Computed values

compound & symmetry & case & theory & remark & result & measured \\
\hline
MoO2 & Fm-3m & - & r²SCAN & - & density ρ 7.090 g/cm3; nearest-neighbor distance averaged over all atoms 2.135 Å; lattice parameter a 4.930 Å; min. NN distance for Mo 2.135 Å & MoO2 (P21/c): density 6470 kg/m³ (298 K) \\
In2Ga2NSb3 & R-3m & - & r2SCAN+D3(BJ)-ATM & doubtful & DOS near E_F (about ±0.2 eV) 0.376 states/eV per atom & - \\
TiTeSe2 & Pm & +2.4% uniaxial deformation along [100] & HSE06+D3(BJ) & doubtful: the average over energy may be far from the value at the Fermi level itself, and can even change the other way & DOS near E_F (about ±0.2 eV) 0.101 states/eV per atom & - \\
SrGe2I6 & C2/m & (001) in-plane biaxial strain of -2% & evGW0@r2SCAN & - & calculated direct band gap 3.629 eV & - \\
Zr5Ru4In & P4/mmm & -2.4% uniaxial deformation along [100] & HSE06 & - & average volume per atom 18 Å³/atom & - \\
La5CoSn & P4/mmm & (001) in-plane biaxial strain of -1.2% & PBEsol & - & calculated electronic band gap 0.0 eV & - \\
Mn2Ir3Ge & P-3m1 & at 6 GPa & HSE06 & - & average volume per atom 14 Å³/atom & - \\
CH3Cl3Sn & Pnma & - & r2SCAN+D3(BJ) & - & electron effective mass 0.74 mₑ & - \\
K2NiF4-type Ca2GeO4 & - & [110] axis strained by +1.5%, remaining dimensions unchanged & HSE06 & - & calculated direct band gap 5.476 eV; strain energy per atom 1.867 meV atom⁻¹; applied uniaxial stress (σ > 0 for tension) 3.767 GPa & - \\
Ta7Mo & I4/mmm & +1.5% biaxial strain in the (001) plane & PBEsol & - & DOS near E_F (about ±0.2 eV) 1.177 states/eV per atom; direction-averaged in-plane stress σ_ip (positive for tension) 3.667 GPa & - \\
TiNbGaC & Pm & - & PBEsol & - & calculated electronic band gap 0.0 eV & - \\
LuGa3 & I4/mmm & - & PET-OMat-S (machine-learned potential) & - & formation energy per atom -0.4 eV/atom & LuGa3 (Pm-3m): formation enthalpy -209 kJ/mol (high-temperature direct synthesis calorimetry) \\
C18H16N4O2 & P-1 & P = 2 GPa & HSE06+D3(BJ) & - & calculated electronic band gap 2.4 eV & - \\
La2Co4InGa3 & P-4m2 & +1% uniaxial strain along [001] & r²SCAN & - & lattice parameter a 4.191 Å; unit cell dimension c 10.11 Å; density ρ 7.832 g/cm3; nearest-neighbor distance averaged over all atoms 2.585 Å; min. La–1NN distance 3.148 Å; distance from lanthanum to the furthest atom in its first coordination sphere 3.491 Å & - \\
Ge3SSe3Te2 & P3m1 & - & N12-SX & - & DOS near E_F (about ±0.2 eV) 0.348 states/eV per atom & - \\
SnPAs2 & R3m & - & r2SCAN+rVV10 & - & lowest optical-branch frequency at the BZ center (negative for an imaginary mode) 39.25 cm-1 & - \\
Mg3S2Te & P6_3mc & - & PBEsol & without LO-TO splitting & highest optical phonon frequency at Γ 393 cm-1 & - \\
NbMoO5 & P4/nmm & - & r²SCAN & - & DOS near E_F (about ±0.4 eV) 0.316 states/eV per atom & - \\
Sc4O & Cmce & - & PBEsol & - & formation energy per atom -1.2 eV/atom & - \\
C34H22S4 & C2/m & - & HSE06+D3(BJ) & doubtful: the cell may not be fully relaxed & electron effective mass 1.79 mₑ & - \\
NbCo3Al2 & P4/mmm & - & TM & - & formation energy per atom -0.4 eV/atom & - \\
TiZrCN & P4mm & - & optB86b-vdW & - & DOS near E_F (about ±0.2 eV) 0.263 states/eV per atom & - \\
La2RhIn4Ge2 & I4/mmm & - & PBEsol & - & average volume per atom 24 Å³/atom & - \\
Ga2Al6N4Sb3As & Cm & +4.5% uniaxial deformation along [010] & r²SCAN & - & DOS near E_F (about ±0.4 eV) 0.167 states/eV per atom; strain energy per atom 9.852 meV atom⁻¹; applied uniaxial stress (σ > 0 for tension) 4.148 GPa & - \\
MgZn7Se8 & I-42m & - & PET-OMat-S+D3(BJ) (machine-learned potential) & - & Hill-averaged shear modulus G_H 25.52 GPa; aggregate Young's modulus Y (VRH) 67.14 GPa; elastic tensor component C11 81.13 GPa; elastic tensor component C12 50.26 GPa; elastic tensor component C13 50.17 GPa; elastic tensor component C33 81.46 GPa & - \\
Ba2MnP2O8 & C2/m & (001) in-plane biaxial strain of -1.6% & PBEsol & - & average volume per atom 16 Å³/atom & unstrained Ba2MnP2O8 (P21/c): volume 14.89 Å³/atom (diffraction) \\
Co2Cu3In5 & P3m1 & P = 8 GPa & r²SCAN & - & volume strain ε_V -8.749 % & - \\
ZrO2 & Pca2_1 & (010) in-plane biaxial strain of +3% & HSE06 & - & lattice parameter a 5.427 Å; cell parameter along the b axis 4.974 Å; unit cell dimension c 5.239 Å; density ρ 5.787 g/cm3; nearest-neighbor distance averaged over all atoms 2.056 Å; min. O–1NN distance 2.028 Å & ZrO2 (Pca21): a = 5.26, b = 5.068, c = 5.077 Å (diffraction, on the paper's own axes); unstrained ZrO2 (phase not stated): density 5.9 g/cm³ (ceramic, given as specific gravity) \\
CrCo4Ga3 & P4/mmm & - & PBEsol & - & formation energy per atom -0.2 eV/atom & - \\
Mg3MoN3 & Cmcm & (001) in-plane biaxial strain of +1.6% & PET-OMAD-S (machine-learned potential) & doubtful: it relaxed to a cell whose proportions differ from the given one's by over 8% & strain energy per atom 1.891 meV atom⁻¹; direction-averaged in-plane stress σ_ip (positive for tension) 3.366 GPa & - \\
SrWF6 & Fm-3m & - & LDA & - & calculated electronic band gap 0.0 eV & - \\
theta-TaN & P-6m2 & +4.5% shear strain between [1-100] and [11-20] & HSE06 & - & DOS near E_F (about ±0.2 eV) 0.013 states/eV per atom; strain energy per atom 17.07 meV atom⁻¹; τ 11.71 GPa & - \\